Calculated properties

Crystal	Space group	System	Method	Remark	Result	experiment
Ba2Sb2O7	Imma	-	evGW0@r2SCAN	-	computed direct gap E$_g$,dir 3.776 eV	-
tetragonal PdCu$_3$	I4/mmm, #139	-	PBEsol	without LO-TO splitting	highest optical phonon frequency at Γ 252 1/cm	-
tetragonal LaMn$_2$GeSi	I4mm, #107	-	PBEsol+U	-	net magnetization 0.70 Bohr magnetons per atom	-
monoclinic RbNa$_2$Ce$_3$S$_6$	C2/m, #12	-	PBEsol+SOC	-	maximum atom-resolved spin moment 0.866 μB; maximum absolute local orbital moment 0.686 μB; E$_{mix}$ (ref. RbCeS$_2$ and NaCeS$_2$, both R$\bar{3}$m) 29.26 meV per atom	-
m-HfO$_2$	-	+1.5% shear, axes [100] and [010]	HSE06	-	computed energy band gap 5.69 eV	unstrained HfO2 (monoclinic, P21/c): band gap 5.8 eV
tetragonal CaAu$_2$Sn$_2$	I4/mmm, #139	-	r2SCAN	-	V/N 24.6 Å^3/atom	-
rhombohedral MgSc$_2$HfO$_6$	R3, #146	-	r2SCAN+D3(BJ)-ATM	doubtful	conduction-band effective mass 2.32 mₑ	-
wurtzite GaAs	P63mc	-1% biaxial strain in the (11-20) plane	MS1	-	strain energy per atom 1.823 meV per atom; average in-plane normal stress (+ tensile, − compressive) -1.176 GPa	-
monoclinic Sr$_4$Sb$_3$AsH$_4$	Cm, #8	-	SevenNet-0+D3(BJ) (machine-learned potential)	doubtful: it relaxed to a cell whose proportions differ from the given one's by over 8%	E$_f$ -0.71 eV per atom	-
Sc3InN4	I4/mmm	at 4.5 GPa	PBEsol	without LO-TO splitting	highest optical phonon frequency at Γ 538 1/cm	-
PdAs2	Pnnm	-	optB88-vdW	-	V/N 19.5 Å^3/atom	PdAs2 (Pa-3): volume 17.87 Å³/atom (diffraction)
hexagonal ZrRuGa	P$\bar{6}$2m, #189	-	HISS	-	V/N 16.2 Å^3/atom	-
triclinic C$_2$ClNO	P$\bar{1}$, #2	at a pressure of 3 GPa	HSE06+D3(BJ)	-	wavenumber of the lowest-lying optical phonon at the Brillouin zone centre (negative if imaginary) 86.29 1/cm	-
hexagonal Au$_3$Pd$_2$In	P$\bar{6}$m2, #187	in the Au$_3$Ag$_2$In lattice	HSEsol	-	computed energy band gap 0.00 eV	-
In2Si2O7	C2/m	-	r2SCAN	-	wavenumber of the lowest-lying optical phonon at the Brillouin zone centre (negative if imaginary) 109.8 1/cm	-
Pt5Ag3	R-3m	-	MS0	-	E$_f$ 0.01 eV per atom	-
ScIn2N3	Imm2	-	RPA@r2SCAN	-	E$_f$ -0.58 eV per atom	-
Zr2SnSe3Te3	P3m1	-	r2SCAN+rVV10	-	elastic constant C$_{44}$ 7.36 GPa; ν (Hill average) 0.263	-
Ge5SSe2Te2	R3m	-	LDA	doubtful: it includes the strain energy of another functional's geometry	E$_f$ -0.17 eV per atom	-
tetragonal BeZnSe$_2$	P$\bar{4}$m2, #115	uniaxially strained by -1% along [001]	SOGGA	-	strain energy per atom 0.445 meV per atom; uniaxial stress σ (positive in tension) -0.684 GPa	-
HfPtS2Se2	Cm	-	rev-vdW-DF2	-	E$_f$ -0.92 eV per atom	-
CsRb3Pd2Te4	C2	-	PBEsol	-	incompressibility 23 GPa	-
Mg2CdHgSe4	Pm	-	r2SCAN	-	conduction-band effective mass 0.16 mₑ	-
BaHfP2O8	C2/m	-	PBEsol	-	V/N 14.8 Å^3/atom	-